crystal; space group; case; measured; theory; remark; result
TlSiS₃; P3̄1m; +1% biaxial strain in the (0001) plane; -; r2SCAN+D4; -; calculated smallest direct gap 1.110 eV
C54 TiGe₂; -; -1% biaxial strain in the (100) plane; unstrained TiGe2 (Fddd): volume 15.97 Å³/atom (diffraction); r2SCAN+D3(BJ)-ATM; -; volume 15.4 Å³ per atom
BaLaMg₂; P4/mmm; -; -; DFT (r2SCAN); -; lowest optical phonon at the zone centre (negative if imaginary) -30.26 cm⁻¹
trigonal Se; -; -; volume 26.10 Å³/atom (diffraction); r2SCAN+rVV10; -; volume 26.8 Å³ per atom
TiZrGe; P4/nmm; -; -; hybrid DFT (HSE06); -; volume 18.3 Å³ per atom
ordered MgS₀.₂Se₀.₈; Immm; -; -; DFT (PBEsol); -; "lowest optical phonon at the zone centre (negative if imaginary) 89.85 cm⁻¹; mean electronic relative permittivity 6.403; mean lattice thermal conductivity at 300 K 6.298 W/(m K); mean lattice thermal conductivity at 300 K with a single isotope of each element 6.403 W/(m K); long-wavelength refractive index (mean over directions) 2.530"
Cu2InAlS4; I-42m; -; -; HISS; without LO-TO splitting; highest zone-center phonon 465 cm⁻¹
BaBi₂S₃O₃; Cm; -; -; hybrid DFT (HSE06); -; calculated band gap 1.18 eV
BaIrNiCu; R3m; -; -; r2SCAN+rVV10; -; "density of states within about 0.2 eV of the Fermi level 0.513 states/eV per atom; mean Fermi velocity 3.137 10⁵ m/s"
CsRbLiSb; P21/m; -; -; DFT (PBEsol); doubtful; static dielectric constant 12.1
BeHg₄Se₅; I4̄; +2% biaxial strain in the (001) plane; -; PET-OMAD-S (machine-learned potential); without LO-TO splitting; highest zone-center phonon 435 cm⁻¹
TaTiGeSi₃; C2; -; -; optB88-vdW; doubtful: it includes the strain energy of another functional's geometry; formation energy -0.33 eV per atom